Computed values

Within r2SCAN+SOC, TiWGe (space group P4/nmm) is found to have a volume of 15.3 Å³/atom.
Within PET-OMAD-S (machine-learned potential), face-centered cubic Al is found to have a volume of 16.2 Å³/atom. In experiments on Al (Fm-3m), the volume is 16.41 Å³/atom (diffraction).